zinc-blende SiGe in F-43m, -1% biaxial strain in the (001) plane by GW (G₀W₀@PBE) => theoretical Eg (direct) 2.666 eV
lithium calcium orthosilicate in I-42m by HSE06@PBE => theoretical Eg (direct) 7.724 eV
rock-salt SrTe in Fm-3m, +2.4% biaxial strain in the (110) plane by PBE0@PBE => theoretical Eg (direct) 3.804 eV [lab value: unstrained SrTe (Fm-3m): smallest direct gap 3.6 eV (optical spectroscopy)]
3C-SiC in F-43m, +1.5% biaxial strain in the (110) plane by HSE06@PBE => theoretical Eg (direct) 5.530 eV [lab value: unstrained SiC (3C, F-43m): smallest direct gap 5.8 eV (X5v-X1c critical point transition, assigned with band calculation, reflectivity)]
dilanthanum trisulfide in P-3m1 by PBE0@PBE => theoretical Eg (direct) 3.913 eV [lab value: La2S3 (γ, Th3P4-defect structure, I-43d): optical gap 2.8 eV]
KMgAs in P4/nmm by HSE06@PBE => theoretical Eg (direct) 2.007 eV
CuAu-ordered InGaP2 in P-4m2, -1% biaxial strain in the (001) plane by GW (G₀W₀@PBE) => theoretical Eg (direct) 1.671 eV [lab value: unstrained Ga0.5In0.5P (alloy, F-43m): band gap 1.85 eV (direct)]
Y2ScGaN4 in R-3m, at the lattice parameters of Y2ScInN4 by PBEsol => theoretical Eg (direct) 1.415 eV